Calculated properties

crystal	space group	case	functional	remark	result	lab value
Ag2SnY	Fm-3m	-	LAK	-	volume per atom 22.7 Å³ per atom	-
N4ScTi3	Pm-3m	-	PET-OMAD-S (machine-learned potential)	-	formation energy per atom -1.99 eV atom⁻¹	-
B2 CuZn	-	biaxially strained by -1% in the (111) plane	MACE-MPA-0 (machine-learned potential)	-	volume per atom 12.8 Å³ per atom	unstrained CuZn (Pm-3m): volume 12.77 Å³/atom (diffraction)
rock-salt lead monosulfide	-	-	DFT-r2SCAN	-	formation energy per atom -0.68 eV atom⁻¹	formation enthalpy -100.4 kJ/mol (298 K)
AlBPSb	P3m1	+0.8% uniaxial strain along [0001]	PBEsol+SOC	-	volume per atom 19.5 Å³ per atom	-
B2 AgMg	-	biaxially strained by +1.5% in the (001) plane	DFT-PBEsol	-	N(E) within ~0.2 eV of EF 0.275 states/eV per atom; Fermi velocity averaged over the Fermi surface 12.63 10⁵ m/s; orientationally averaged unscreened plasma frequency 8.508 eV; ab-plane unscreened plasma frequency 8.524 eV; ωp ∥ c 8.476 eV; direction-averaged ρλ 9.066 10⁻¹⁶ Ω m²	-
NaCl-type calcium monosulfide	-	+2.4% [001] uniaxial strain	DFT-PBE	doubtful	effective mass of electrons 0.43 m0	-
Heusler LuPbPd2	Fm-3m	-	LAK	-	N(E) within ~0.2 eV of EF 0.452 states/eV per atom; Fermi velocity averaged over the Fermi surface 6.532 10⁵ m/s	-